formula	symmetry	case	method	result	measured
SnGe4Se5	No. 71	-	r2SCAN	lattice constant a 4.019 Å; lattice constant b 5.711 Å; lattice constant c 20.23 Å; density 5.753 g/cm³; mean distance to the nearest neighbour 2.788 Å; shortest distance from Se to its first shell of neighbours 2.763 Å	-
CSe2	No. 136	under 4 GPa pressure	rVV10	volume 23.2 Å³/atom	-
PbSnO3	No. 12	under 6 GPa pressure	r2SCAN	calculated band gap 2.35 eV	PbSnO3 (Fd-3m) at ambient pressure: band gap = 2.8 eV (powder, UV-vis diffuse reflectance)
Rh3AgCu4	P2/m	-	PET-OMat-S (machine-learned potential)	bulk modulus 166 GPa	-
C2H2BClF3N	No. 2	-	r2SCAN+D3(BJ)	lattice constant a 7.390 Å; lattice constant b 7.432 Å; lattice constant c 9.089 Å; density 1.963 g/cm³; mean distance to the nearest neighbour 1.283 Å; shortest distance from N to its first shell of neighbours 1.142 Å	-
Cs2UO4	No. 65	uniaxial strain ε = +3% along [100]	PBEsol+U	volume 26.5 Å³/atom	-
Mo2Si	P-31m	+1.5% biaxial strain in the (0001) plane	r2SCAN	density of states within about 0.2 eV of the Fermi level 0.432 states/eV per atom; energy relative to the unstrained cell 4.054 meV/atom; mean in-plane stress, positive in tension 2.582 GPa	-
Mn2FeGa	No. 123	-	PBEsol+DMFT	largest lasting moment of a d shell in the paramagnet 2.080 μB; largest instantaneous moment of a d shell 2.738 μB	-